First-principles data

1. trigonal ZrGe2O6 in P-31m, trigonal, shear strain of +6.75% between the [11-20] and [0001] directions: DFT-PBEsol theoretical smallest direct gap 3.494 eV
2. orthorhombic GeGa2O4 in Ama2, orthorhombic, biaxial ε_∥ = +1%, (010) plane: DFT (LDA) theoretical smallest direct gap 3.299 eV
3. cubic spinel Ge3N4, [001] axis strained uniaxially by +2%: DFT-HSE06 theoretical smallest direct gap 3.335 eV, E(ε) − E(0) 3.754 meV atom⁻¹, σ (uniaxial, tension positive) 6.120 GPa
4. Rh2ZnO4 spinel: r2SCAN+D3(BJ)-ATM theoretical smallest direct gap 1.399 eV; vs experiment: band gap = 2.1 eV (normal spinel, approximate; ligand-field gap)
5. BiSBr in P63mc, on the lattice of BiSeBr: r2SCAN50 theoretical smallest direct gap 4.541 eV; vs experiment: BiSBr (Pnma): smallest direct gap = 2.25 eV (nanostructure, optical absorption)
6. Ba3Y4O9 in R-3, on the lattice of Ba3In4O9: DFT-HSE06 theoretical smallest direct gap 5.434 eV; vs experiment: unstrained Ba3Y4O9 (R3): band gap = 5.59 eV (powder, diffuse reflectance)
7. tetragonal Ga3P2Sb in I-4m2, tetragonal, biaxial ε_∥ = +1.6%, (001) plane: HSE03 theoretical smallest direct gap 0.997 eV; vs experiment: Ga3P2Sb (alloy, F-43m): band gap = 1.65 eV (film)
8. Li2AlBS4 in I-4: DFT-HSE06 theoretical smallest direct gap 4.059 eV
9. trigonal Cd2MgS3 in P3m1, trigonal, biaxial ε_∥ = +3.6%, (0001) plane: HSE06@PBE theoretical smallest direct gap 2.332 eV
10. monoclinic KSbS2 in C2/c, monoclinic, [010] axis strained uniaxially by -1.5%: B1WC theoretical smallest direct gap 2.453 eV; vs experiment: unstrained KSbS2 (C2/c): band gap = 1.67 eV (polycrystal, 300 K, database entry flagged as not calculated)
11. 3R-InSe, at 1.5 GPa: r2SCAN+D3(BJ) theoretical smallest direct gap 0.833 eV; vs experiment: InSe (rhombohedral, R3m) at ambient pressure: smallest direct gap = 1.35 eV
12. monoclinic LaAsS2 in Cm, monoclinic: DFT-HSE06 theoretical smallest direct gap 1.321 eV
13. zinc-blende GaN in F-43m, cubic: DD-r2SCANH theoretical smallest direct gap 3.475 eV; vs experiment: band gap = 3.3 eV (zincblende, 0 K)
14. monoclinic TiZrSr2O6 in C2/m, monoclinic, biaxial ε_∥ = +0.8%, (001) plane: AM05 theoretical smallest direct gap 2.663 eV
15. InGaPAs in P2221: DFT-HSE06 theoretical smallest direct gap 1.183 eV
16. monoclinic Ba6STeSe4 in C2/m, monoclinic: HSEsol theoretical smallest direct gap 2.830 eV
17. rhombohedral CaBaTe2 in R3m, rhombohedral, using the BaSrTe2 cell parameters: DFT (LDA) theoretical smallest direct gap 1.874 eV
18. orthorhombic TlRb2I3 in Immm, orthorhombic, biaxial ε_∥ = -1.5%, (001) plane: evGW0@r2SCAN theoretical smallest direct gap 5.645 eV
19. tetragonal ZnCs2GeTe4 in I-42m, tetragonal: DD-r2SCANH theoretical smallest direct gap 2.365 eV
20. rhombohedral Mg3Cd2S2Te3 in R3m, rhombohedral, biaxial ε_∥ = +2%, (0001) plane: HISS theoretical smallest direct gap 1.904 eV, E(ε) − E(0) 5.924 meV atom⁻¹, half-trace of the in-plane stress tensor (compression negative) 1.566 GPa
21. tetragonal ZnCdSe2 in P-4m2, tetragonal, biaxial ε_∥ = +2%, (001) plane: r2SCAN0 theoretical smallest direct gap 2.754 eV; vs experiment: unstrained ZnCdSe2 (alloy, F-43m): band gap = 2.1 eV (experimental value quoted from Adachi's 2009 compilation)
22. hexagonal AgSrAs in P6_3/mmc, hexagonal: DFT-HSE06 theoretical smallest direct gap 0.374 eV
23. monoclinic AgLaCaTe3 in P2_1/m, monoclinic: DFT (LDA) theoretical smallest direct gap 0.573 eV
24. rhombohedral LaHBrI in R3m, rhombohedral, at 1.5 GPa: DFT-r2SCAN theoretical smallest direct gap 3.738 eV
25. trigonal ZnMgO2 in P-3m1, trigonal, +1% [0001] uniaxial strain, lateral dimensions fixed: DD-r2SCANH theoretical smallest direct gap 4.727 eV; vs experiment: ZnMgO2 (alloy, P63mc): band gap = 4.5 eV (film)
26. stannite-type SnZnCu2Se4, [110] axis strained uniaxially by -1.6%: DFT-HSE06 theoretical smallest direct gap 0.691 eV, E(ε) − E(0) 1.584 meV atom⁻¹, σ (uniaxial, tension positive) -1.334 GPa; vs experiment: unstrained SnZnCu2Se4 (I-4): band gap = 1.05 eV (single crystal, electrolyte electroreflectance)
27. orthorhombic ZnSiN2 in Pna2_1, orthorhombic, biaxial ε_∥ = -0.5%, (001) plane: HISS theoretical smallest direct gap 6.128 eV
28. GaAl4P5 in I-4m2: DFT (LDA) theoretical smallest direct gap 1.504 eV
29. hexagonal PtSrO3 in P6_3mc, hexagonal, using the SrNiO3 cell parameters: DD-PBE0 theoretical smallest direct gap 2.477 eV
30. orthorhombic VCu2RbS4 in Ama2, orthorhombic, shear strain of +6.75% between the [100] and [010] directions: DFT (LDA) theoretical smallest direct gap 1.191 eV; vs experiment: unstrained VCu2RbS4 (Ama2): band gap = 1.45 eV (optical measurement)
31. InGa3P2As2 in P3m1, at 4 GPa: r2SCAN+rVV10 theoretical smallest direct gap 1.138 eV
32. In2O3 in R3m: DFT-HSE06 theoretical smallest direct gap 2.444 eV; vs experiment: In2O3 (Ia-3): optical gap = 3.7 eV (roughly, the onset of strong absorption, above a weak onset, at an unstated temperature)